First-principles data

Mg3HgZn4Se8 in P3m1 | GGA-PBEsol | volume 24.5 Å³/atom
Ti2TaGe3 in P2/m | GGA-PBEsol | volume 15.6 Å³/atom
BaCuZnGa2 in I-4m2 | r²SCAN+SOC | volume 21.2 Å³/atom
antimonselite (Sb2Se3), uniaxial strain ∥ [001]: +2% | HSE06+D3 | volume 27.8 Å³/atom [measured: unstrained Sb2Se3 (Pnma): volume = 27.09 Å³/atom (diffraction)]
ZrAuCl6 in P-1, (010) biaxial strain, ε = -3% | optB88-vdW | volume 24.4 Å³/atom
Pb2SrS3 in Immm | GGA-PBEsol | volume 26.1 Å³/atom
Cs2HgPbCl6 in Fm-3m | r²SCAN | volume 33.1 Å³/atom
CaMgSn2O6 in Imm2 | rigid-ion Morse (force field) | volume 12.0 Å³/atom
BaMg2PtAu in I4mm | HSE06 | volume 24.2 Å³/atom
D019 MoRh3 in P63/mmc | PET-OMAD-S (machine-learned potential) | volume 13.8 Å³/atom [measured: volume = 14.02 Å³/atom (diffraction)]
GaAlSb2S6 in R3m | HSE06+D3(BJ) | volume 20.3 Å³/atom
Sn2PbO6 in Cm | SevenNet-l3i5 (machine-learned potential) | volume 14.0 Å³/atom
HfZr3Al4 in Cm | r²SCAN | volume 19.4 Å³/atom
Sc3Sb2Se in Immm, uniaxial strain ∥ [100]: -2.4% | r²SCAN+SOC | volume 23.5 Å³/atom
InGaPSb in P2221 | r²SCAN | volume 27.2 Å³/atom
V3P in Pm-3n | LDA | volume 11.6 Å³/atom